DFT results

At the rev-vdW-DF2 level, VMnFeAl (No. 216) shows a net moment of 0.24 μB per atom. In experiments on VMnFeAl (F-43m), the saturation moment per atom is 0.21 μB (quaternary Heusler with Fe/Mn disorder, 3 K, isothermal magnetization).
At the PET-OMat-S (machine-learned potential) level, In substituting for Ge in Cu2GeS3 (Imm2) (1 in 5) shows a substitution energy of -0.58 eV.
At the DFT (PBEsol) level, the (10-10) surface of LuPtSn (P-62m) (19.1 Å film) shows a density of states within about 0.2 eV of the Fermi level of 0.449 states/eV per atom.
At the BEEF-vdW level, Ni7PtSn8 (P-3m1) (remark: doubtful: it includes the strain energy of another functional's geometry) shows an energy of mixing from PtSn and NiSn in the P63/mmc structure of 0.399 meV/atom.
According to PBEsol+D3, a 2D slab of La2GeI2 (No. 164) (1-layer slab) has an ionization potential of 4.85 eV.
According to DFT (PBEsol), BaCo2B2 (No. 139) has a calculated band gap of 0.00 eV.
At the DFT (r2SCAN) level, MgCd2STe2 (No. 71) shows a lattice constant a of 4.134 Å, a lattice constant b of 5.799 Å, a lattice constant c of 12.52 Å, a density of 5.934 g/cm³, a mean distance to the nearest neighbour of 2.829 Å and a mean distance from Te to its 6 nearest neighbours of 2.995 Å.
At the r2SCAN+D3(BJ) level, a 2D slab of AuInTe2 (No. 49) (1-layer slab) shows an electron affinity of 3.83 eV.
At the r2SCAN+SOC level, Ru2CuAl3 (No. 129) shows an energy of formation of -0.62 eV per atom.
At the DFT (LDA) level, Cu2Sn3(0001) (No. 194) (d_slab = 12.6 Å) shows a work function of 4.41 eV.
At the MACE-MPA-0 (machine-learned potential) level, La6As2SbP3 (No. 12) shows an energy of formation of -1.52 eV per atom.
At the PBEsol+SOC level, TbPtP(11-20) (No. 187) (d_slab = 4.1 Å) shows a net moment of 1.92 μB per atom.
At the OFR2 level, a neutral Ba-site vacancy in BaPd2Au4 (No. 139) (28-site supercell) (remark: doubtful) shows a density of states within about 0.4 eV of the Fermi level of 0.497 states/eV per atom.
According to DFT (LDA), the (001) surface of Fe2Ni5 (C2/c) (12.7 Å film) (remark: doubtful: it includes the strain energy of another functional's geometry) has a surface energy of 3.28 J/m².
According to PET-OMat-S (machine-learned potential), Ga2Sn2Bi (I4/mmm) has an energy of formation of 0.09 eV per atom.
According to hybrid DFT (HSE06), VPt2Pd6(100) (No. 69) (d_slab = 7.7 Å) has a calculated band gap of 0.00 eV.
According to DFT (PBEsol), Eu5Pd2(001) (No. 15) (d_slab = 7.6 Å) has a surface energy of 0.83 J/m².
According to hybrid DFT (HSE06), Pb2Cd6Se4Te3S (No. 42) has a mean distance from S to its 4 nearest neighbours of 2.722 Å.
At the hybrid DFT (HSE06) level, Ag9Cu(110) (No. 83) (d_slab = 9.0 Å) shows a density of states within about 0.2 eV of the Fermi level of 0.273 states/eV per atom.
At the r2SCAN+rVV10 level, FeCr2Se4 (No. 12) shows a net moment of 1.43 μB per atom.
At the DFT (PBEsol) level, Mo at the Nb position in Sr2AlNbO6 (No. 225) (1 out of 4) (remark: doubtful) shows a substitution energy of 3.28 eV.
At the DFT (r2SCAN) level, LiBaP (P-6m2) shows a lattice constant a of 4.417 Å and a lattice constant c of 4.515 Å.
According to optPBE-vdW, a neutral Ba-site vacancy in BaSrZn2 (No. 160) (28-site supercell) has a density of states within about 0.4 eV of the Fermi level of 0.939 states/eV per atom.
According to DFT (PBEsol), a neutral Pd-site vacancy in Zr4RuPd (No. 123) (24-site supercell) has a density of states within about 0.4 eV of the Fermi level of 0.877 states/eV per atom.
According to hybrid DFT (HSE06), In7Te10 (No. 155) has a lattice constant a of 15.33 Å and a lattice constant c of 19.20 Å. When it is measured, a = 14.873, c = 18.91 Å (diffraction).
According to r2SCAN+rVV10, FeCo2B4 (Immm) has a net moment of 0.37 μB per atom.
At the r2SCAN+SOC level, the (010) surface of Au4Al (Cmmm) (9.7 Å film) shows a surface energy of 1.05 J/m².
According to DFT (PBEsol), Tl2ReCl2Br4 (No. 12) (remark: not the ground state) has a mean electron mass of 0.96 electron masses.
According to r2SCAN+rVV10, the (100) surface of PdNi4Cu4 (I4/mmm) (7.6 Å film) has a work function of 4.48 eV.
According to HISS, neutral antisite Pb on the Ge sublattice in a sheet of PbGe2Br6 (27-site supercell) has a calculated widest gap near the Fermi level of 3.559 eV and a calculated gap between filled and empty levels of 3.559 eV.
At the MACE-MPA-0 (machine-learned potential) level, a neutral Sn-site vacancy in ScPtNiSn (No. 216) (32-atom supercell, referenced to the pure elements) shows a defect formation energy of 2.32 eV.
At the hybrid DFT (HSE06) level, a neutral S vacancy (site 3 of 3) in HgZn3S3Te (Cm) (32-atom cell) shows a calculated widest gap near the Fermi level of 1.055 eV and a calculated gap between filled and empty levels of 1.055 eV.